{"compound": "IrS2", "space_group": "Pnma", "method": "vdW-DF2", "formation enthalpy [eV per atom]": -0.43, "experimental value": "formation enthalpy = -138 kJ/mol"}
{"compound": "Sn2P2Se6", "space_group": "P21/c", "method": "rVV10", "lattice parameter a [angstrom]": 7.044, "cell length b [angstrom]": 7.664, "lattice parameter c [angstrom]": 11.994, "β angle [°]": 124.57, "experimental value": "a = 6.81, b = 7.679, c = 11.706 Å (diffraction structure determination, on the paper's own axes)"}
{"compound": "NiTa2O6", "space_group": "P42/mnm", "method": "optB86b-vdW", "formation enthalpy [eV per atom]": -2.52}
{"compound": "V4KO10", "space_group": "Cmcm", "method": "vdW-DF3-opt2", "magnetic moment [μB per atom]": 0.00}
{"compound": "Na2Ti2Sb2O", "space_group": "I4/mmm", "method": "LDA", "lattice parameter a [angstrom]": 4.043, "lattice parameter c [angstrom]": 16.388, "experimental value": "a = 4.144, c = 16.561 Å"}
{"compound": "GdRh2", "space_group": "Fd-3m", "method": "rev-vdW-DF2", "atomic volume [Å³/atom]": 17.7}
{"compound": "Tl2CdSnSe4", "space_group": "I-42m", "method": "PBEsol", "lattice parameter a [angstrom]": 7.974, "experimental value": "a = 8.048, c = 6.857 Å (X-ray diffraction)"}
{"compound": "ZrGeTe4", "space_group": "Cmc2_1", "method": "HSE06", "atomic volume [Å³/atom]": 30.9, "experimental value": "volume = 29.04 Å³/atom (150 K, diffraction)"}
{"compound": "Zn2Te3O8", "space_group": "C2/c", "method": "PBEsol", "atomic volume [Å³/atom]": 14.6, "experimental value": "volume = 14.82 Å³/atom (diffraction)"}
{"compound": "PbTlI3", "space_group": "Cmcm", "method": "HSE06", "calculated minimum direct band gap [eV]": 2.89, "experimental value": "band gap = 2.3 eV"}
{"compound": "FeNaO2", "space_group": "Pna2_1", "method": "rev-vdW-DF2", "atomic volume [Å³/atom]": 13.5, "experimental value": "volume = 13.60 Å³/atom (diffraction)"}
{"compound": "SnTi2C MAX phase", "space_group": "P6_3/mmc", "method": "PBEsol, Reuss's bound at 300 K, on the crystal relaxed again in that", "compression modulus [GPa]": 141, "experimental value": "bulk modulus = 152 GPa (211 MAX phase, hexagonal, powder, 300 K, high-pressure synchrotron XRD in DAC)"}
{"compound": "portlandite CaO2H2", "system": "on the r2SCAN+rVV10 structure", "method": "RPA", "remark": "Reuss's bound; only a stand-in for this quantity", "compression modulus [GPa]": 30, "experimental value": "bulk modulus = 39.6 GPa (trigonal portlandite (brucite group), single crystal, Brillouin spectroscopy)"}
{"compound": "RuO2", "space_group": "Pa-3", "method": "PBE0", "lattice parameter a [angstrom]": 4.849, "experimental value": "a = 4.859 Å (time-of-flight neutron powder diffraction)"}
{"compound": "HfPbO3", "space_group": "Pbam", "method": "vdW-DF2", "compression modulus [GPa]": 116, "experimental value": "bulk modulus = 142 GPa (orthorhombic perovskite)"}
{"compound": "KAsSe2", "space_group": "Cc", "method": "PBEsol", "lattice parameter a [angstrom]": 7.738, "cell length b [angstrom]": 10.578, "lattice parameter c [angstrom]": 12.576, "β angle [°]": 107.64}
{"compound": "KH", "space_group": "Fm-3m", "method": "r²SCAN", "atomic volume [Å³/atom]": 22.7, "experimental value": "volume = 23.15 Å³/atom (diffraction)"}
{"compound": "spinel Cr2HgS4", "method": "HSEsol", "remark": "without LO-TO splitting", "ω_max(Γ) [cm^-1]": 398}
{"compound": "InBr", "space_group": "Cmcm", "method": "revTPSS", "formation enthalpy [eV per atom]": -0.62, "experimental value": "formation enthalpy = -175.3 kJ/mol, or -0.9084 eV/atom (298.15 K)"}
{"compound": "Ba4Cu3Ge20", "space_group": "Pm-3n", "method": "r2SCAN+D3", "formation enthalpy [eV per atom]": -0.33}
{"compound": "SnGa4S7", "space_group": "Pc", "method": "r2SCAN0", "lattice parameter a [angstrom]": 7.293, "cell length b [angstrom]": 6.400, "lattice parameter c [angstrom]": 12.472, "β angle [°]": 106.34, "experimental value": "a = 7.269, b = 6.361, c = 12.408 Å (293 K, X-ray diffraction, on the paper's own axes)"}
{"compound": "schreibersite (Fe3P)", "method": "vdW-DF2", "formation enthalpy [eV per atom]": -0.13, "experimental value": "formation enthalpy = -164 kJ/mol (298 K)"}
{"compound": "AlI3", "space_group": "P21/c", "method": "PBE", "lattice parameter a [angstrom]": 10.356, "cell length b [angstrom]": 6.943, "lattice parameter c [angstrom]": 12.889, "β angle [°]": 108.50}
{"compound": "Ca4GdO10B3", "space_group": "Cm", "method": "revPBE", "compression modulus [GPa]": 88}
{"compound": "crocoite (CrPbO4)", "method": "AM05", "G_iso [GPa]": 16.5, "E (polycrystalline average) [GPa]": 42.2, "ν (polycrystalline)": 0.276, "elastic stiffness constant C11 [GPa]": 85.1, "elastic stiffness constant C12 [GPa]": 4.7, "elastic stiffness constant C13 [GPa]": 23.7}
{"compound": "C15 V2Ta", "method": "PBE+D3", "atomic volume [Å³/atom]": 14.6, "experimental value": "volume = 15.29 Å³/atom (diffraction)"}
{"compound": "VCl3", "space_group": "R-3", "method": "r2SCAN0", "calculated minimum direct band gap [eV]": 3.82, "experimental value": "VCl3 (R-3): band gap = 2.08 eV (film, 1 layer, 4.3 K, scanning tunnelling spectroscopy)"}
{"compound": "CuAs2O4", "space_group": "P42/mbc", "method": "revPBE+D3", "remark": "the highest of several in any direction", "wavenumber of the LO mode at the zone centre [cm^-1]": 722}
{"compound": "SnMn3", "space_group": "P6_3/mmc", "method": "RPBE", "compression modulus [GPa]": 75, "experimental value": "bulk modulus = 64.5 GPa (hexagonal kagome, antiferromagnetic, single crystal, 300 K, resonant ultrasound spectroscopy)"}
{"compound": "Ni3Si", "space_group": "Pm-3m", "method": "BLYP", "elastic stiffness constant C33 [GPa]": 260, "elastic stiffness constant C44 [GPa]": 95.0, "elastic stiffness constant C66 [GPa]": 95.0}
{"compound": "wurtzite-stannite CdCu2GeS4", "method": "LDA", "formation enthalpy [eV per atom]": -0.46}
{"compound": "orthorhombic GeS", "method": "PBE+D3", "remark": "D3 may have made this false; of the electrons alone, at long wavelengths", "n": 3.51, "linear birefringence": 0.116, "experimental value": "refractive index = 3.5 (single crystal, 298 K, zero-frequency limit, electronic part only)"}